Simulation summary

Task: estimate the DFT (PBEsol) result for ordered W₀.₅Mo₀.₅N [No. 25] (uniaxial strain ∥ [010]: +0.75%) (remark: without LO-TO splitting).
Answer: highest optical phonon frequency at Γ 584 cm⁻¹

Task: estimate the DFT (PBEsol) result for AlSc₂GaN₄ [No. 12].
Answer: harmonic mean of the directional hole effective masses 0.578 m_e

Q: What does DFT (PBEsol) give for ordered Hf₀.₅Ti₀.₅O₂ [No. 14] (uniaxial strain ∥ [100]: +2%)?
A: The longest center-to-vertex distance in the O coordination polyhedron is 2.098 Å and the average lateral strain is -0.678 %.

Task: estimate the PW91 result for VAg₃ [No. 221] (uniaxial strain ∥ [111]: -0.5%).
Answer: theoretical band-gap energy 0.00 eV

Task: estimate the DFT (LDA) result for BN [Fmm2] (remark: doubtful: it includes the strain energy of another functional's geometry).
Answer: relative energy vs. the P63/mmc polymorph 0.14 meV/atom

Task: estimate the PBE0@PBE result for ordered Hf₀.₇₅Zr₀.₂₅O₂ [No. 121].
Answer: theoretical E_g^dir 7.094 eV

Q: What does PBE+D3(BJ) give for NbTiS₃Se [No. 156] (remark: doubtful: the average over energy may be far from the value at the Fermi level itself, and can even change the other way)?
A: The average DOS within approximately ±0.2 eV of the Fermi level is 0.600 states/eV per atom.

Q: What does DFT (PBEsol) give for InGaNSb [No. 6]?
A: The volumetric mass density is 6.094 g/cm^3, the average nearest-neighbor distance ⟨d_NN⟩ is 2.160 Å, the unit-cell edge length a is 6.122 Å, the b-axis length is 3.286 Å, the cell length c is 8.756 Å and the conventional unit cell angle β is 97.77 deg.

In the lab, unstrained MoWS4 (alloy, P63/mmc) shows a band gap of 1.4 eV (photoluminescence at ambient conditions).
Task: estimate the GW (G₀W₀@LDA) result for MoWS4 [P-6m2] (+0.5% biaxial strain in the (0001) plane).
Answer: theoretical band-gap energy 1.19 eV

Task: estimate the WC result for V₄TaC₅ [No. 139].
Answer: average DOS within approximately ±0.2 eV of the Fermi level 0.534 states/eV per atom

Q: What does DFT (PBEsol) give for a freestanding sheet of LaOBiS₂ (in-plane strain: +2%, biaxial)?
A: The electron affinity (EA) is 4.59 eV.

Task: estimate the DFT (LDA) result for TaWMo₂S₈ [No. 25] (uniaxial strain ∥ [001]: -1.6%).
Answer: theoretical band-gap energy 0.00 eV